Calculated properties

indium disilicate [Fd-3m, No. 227] | WC | calculated band gap: 2.0 eV
Ba2CuSi2O7 [P-42_1m, No. 113] | PBEsol+U | largest spin moment on one atom: 0.783 μB
C10H8N2S [P-1, No. 2], external pressure of 4.5 GPa | MACE-MPA-0+D3(BJ) (machine-learned potential) (remark: doubtful: it relaxed to a cell whose proportions differ from the given one's by over 8%; without LO-TO splitting) | highest zone-center phonon: 3256 cm-1
BaHfS3 [R-3] | r2SCAN | onset of strong absorption (10 per μm): 3.162 eV | reflectance at 589 nm: 20.87 % | refractive index at 589 nm: 2.682 | extinction coefficient at 589 nm: 0.000 | refractive index at 193 nm: 2.355 | extinction coefficient at 193 nm: 1.635
K2HgSiSe4 [I-42m, No. 121] | TPSS | formation energy: -0.8 eV/atom
Cs3Cl2Br [P-6m2, No. 187], uniaxial [0001] strain of +1.6% | GW (G₀W₀@PBE) | calculated smallest direct gap: 6.831 eV
LaIrFeB2 [I-4m2, No. 119] | PBEsol | volume: 14 Å³/atom
C19H15NO6S4 [P-1, No. 2] | rVV10 | lattice constant a: 8.533 Å | lattice constant b: 9.041 Å | lattice constant c: 14.03 Å | density: 1.641 g/cm³ | mean distance to the nearest neighbour: 1.246 Å | shortest distance from N to its first shell of neighbours: 1.407 Å [experiment: a = 8.796, b = 9.291, c = 13.986 Å (single crystal, 300 K, single-crystal X-ray diffraction, on the paper's own axes)]
Ti2ZnN [Cmcm, No. 63] | r2SCAN | volume: 13 Å³/atom
W4C3 [R-3m], on the lattice of V4C3 | HSE06 | calculated band gap: 0.0 eV
RhNi3 [Pmmn] | MACE-MPA-0 (machine-learned potential) | volume: 12 Å³/atom
GdRhGa [P-62m, No. 189] | BEEF-vdW | magnetic moment: 2.3 μB/atom